First-principles data

With BLYP, we obtain for c-BP (-3% biaxial strain in the (110) plane) a calculated energy gap of 1.08 eV. As measured, unstrained BP (F-43m) has a band gap of 2.1 eV.
Calculations on Sc₆InBi₂S₃ (scandium indium bismuth sulfide) in C2/m (on the lattice of Sc6InGa2S3) with PBEsol (remark: without LO-TO splitting) yield a top zone-centre optical mode of 405 cm^-1.
With MACE-MPA-0 (machine-learned potential), we obtain for intermetallic CuPt₄ in I4/m an elastic tensor component C44 of 83.97 GPa, a Hill-averaged Poisson ratio of 0.372, a polycrystalline P-wave velocity of 4.079 km s⁻¹, a transverse acoustic velocity vT in polycrystalline form of 1.841 km s⁻¹ and a Debye temperature from elastic wave velocities of 250.9 K.
With optB88-vdW, we obtain for intermetallic NbAuAl₂ in P4/mmm (+2% biaxial strain in the (100) plane) an electronic density of states near the Fermi level (within about 0.2 eV) of 0.344 states/eV per atom, a Fermi-surface average of vF of 4.770 10⁵ m/s, a strain energy per atom of 7.744 meV/atom and an avg. in-plane stress (+ = tension) of 3.731 GPa.
With PBEsol, we obtain for intermetallic Ti₂Rh₂Co₃Ni in Fmmm (+2.4% uniaxial strain along [001]) (remark: without LO-TO splitting) a top zone-centre optical mode of 288 cm^-1.
Calculations on TlInSeI₆ in I4̄ with PBEsol yield an elastic tensor component C44 of -0.16 GPa.
With r2SCAN, we obtain for intermetallic CaLaRh₂ in Fm3̄m an electronic density of states near the Fermi level (within about 0.2 eV) of 0.471 states/eV per atom, a Fermi-surface average of vF of 6.023 10⁵ m/s, an orientationally averaged unscreened plasma frequency of 5.011 eV and a ρ × λ (directional average) of 13.20 10⁻¹⁶ Ω m².
Calculations on Ruddlesden–Popper Sr3Ti2O7 in I4/mmm with r2SCAN yield a volume of 13.0 A^3/atom. When it is measured, the volume is 12.92 Å³/atom (diffraction).
With optB88-vdW, we obtain for Ba₄BiTe₂Br in I4/mmm a calculated minimum direct energy gap of 0.532 eV.
With HSE06, we obtain for Al₂PAsO₈ in Cmmm (+2.4% shear strain between [001] and [100]) a calculated energy gap of 4.13 eV.
Calculations on Ni₅Si (nickel silicide) in Cmmm with r2SCAN yield a volume of 10.4 A^3/atom.
Calculations on InMnGaF₆ (indium manganese gallium fluoride) in P312 (+3% biaxial strain in the (0001) plane, other dimensions held) with AM05 yield a highest spin moment of any atom of 4.630 μ_B, a strain energy per atom of 10.71 meV/atom and an avg. in-plane stress (+ = tension) of 3.215 GPa.
Calculations on ZrTaSi₂ (zirconium tantalum silicide) in Pmc2₁ with PET-OMat-S (machine-learned potential) yield an arithmetic mean of the Voigt and Reuss shear moduli of 100.5 GPa, a VRH Young's modulus of 251.0 GPa, a maximum zone-centre vibrational frequency of the computational cell of 421.4 cm^-1, a Hill-averaged Poisson ratio of 0.249, a polycrystalline P-wave velocity of 6.018 km s⁻¹ and a transverse acoustic velocity vT in polycrystalline form of 3.478 km s⁻¹.
With PBEsol, we obtain for RbLiMgSe₂ (rubidium lithium magnesium selenide) in I4̄m2 a bulk modulus B of 24 GPa.
With PBEsol, we obtain for BaIrAs₂ (barium iridium arsenide) in R3̄m a wavenumber of the lowest-lying optical phonon at the Brillouin zone centre (negative if imaginary) of 93.78 cm^-1, a ρab (phonon-limited, 300 K) of 25.36 μΩ-cm, a 300 K lattice-scattering resistivity along c of 62.98 μΩ-cm, an electron-phonon mass enhancement parameter λ of 0.494 and an average distance an electron travels between collisions at 300 K of 5.833 nm.
With PBEsol, we obtain for intermetallic Ti₃Zn₂Ga in P3̄m1 an electronic density of states near the Fermi level (within about 0.2 eV) of 0.920 states/eV per atom, an orientationally averaged unscreened plasma frequency of 2.856 eV, an intraband plasma frequency ωp (E ∥ ab) of 2.814 eV, a free-carrier plasma energy in the c direction of 2.937 eV, a ρ × λ (directional average) of 14.28 10⁻¹⁶ Ω m² and a ρλ perpendicular to the c-axis of 14.63 10⁻¹⁶ Ω m².
Calculations on Ta₂RuN (tantalum ruthenium nitride) in P6̄m2 with HSEsol yield a calculated energy gap of 0.00 eV.
Calculations on RuRhPt4Al6 in I4/mmm with LDA yield a calculated energy gap of 0.00 eV.
Calculations on LaLu₄AgS₈ (lanthanum lutetium silver sulfide) in R3m with HSE06 yield a volume of 25.7 A^3/atom.
With r2SCAN, we obtain for intermetallic RhAl₂ in Cmcm a volume of 14.0 A^3/atom.
With LDA, we obtain for BiSF in P3m1 a calculated minimum direct energy gap of 1.558 eV.
With r2SCAN+rVV10, we obtain for intermetallic YNiAg in Cmcm a volume of 18.5 A^3/atom.
With HSE06, we obtain for WMoN in P4/nmm (remark: doubtful: it includes the strain energy of another functional's geometry) an E_form of -0.11 eV atom⁻¹.
Calculations on ordered LaMn₂Al₀.₅Ga₁.₅C in I4mm with r2SCAN yield a volume of 16.2 A^3/atom.
With r2SCAN, we obtain for NaMgCuSe₂ (sodium magnesium copper selenide) in P2/c a ⟨d⟩ from the Na site to its 6 NNs of 3.142 Å.
Calculations on ZrTa₂MoSi₂ (zirconium tantalum molybdenum silicide) in Cm with HSEsol yield a calculated energy gap of 0.00 eV.
Calculations on intermetallic ZrRuRhGa in F4̄3m with r2SCAN-L yield a volume of 15.6 A^3/atom.
Calculations on ordered TaW₀.₅Mo₀.₅P₂ in Pmm2 with HSE06 (remark: doubtful: it includes the strain energy of another functional's geometry) yield an E_form of -0.84 eV atom⁻¹.
With HSE06, we obtain for Nb₂WTiC₄ (niobium tungsten titanium carbide) in Cm an electronic density of states near the Fermi level (within about 0.2 eV) of 0.350 states/eV per atom.
Calculations on RbCrS2 in R3m (+2% biaxial strain in the (10-10) plane) with LDA yield a volume of 20.5 A^3/atom.
With PET-OMAD-S (machine-learned potential), we obtain for Cs2MgIBr3 in Immm a volume of 38.5 A^3/atom.
With EAM (force field), we obtain for B19 TiAu a volume of 17.9 A^3/atom. When TiAu (Pm-3m) is measured, the volume is 17.23 Å³/atom (diffraction).